First-principles data

tetragonal Ta3Nb4Fe (space group No. 123) (FM) was studied in DFT-r2SCAN, where its near-Fermi-level density of states (DOS, window half-width ≈ 0.4 eV) equals 1.045 states/eV per atom, its spin polarization ratio near the Fermi energy equals 1.35 % and its largest single-site spin moment (m_max) equals 1.880 μ_B.
When C8H4N2S2 (P21/c) at ambient pressure is measured, the volume is 11.69 Å³/atom (153 K, diffraction). monoclinic C8H4N2S2 (space group No. 14) (under 6 GPa) was studied in r2SCAN+D4, where its V/N equals 9.3 Å³/atom.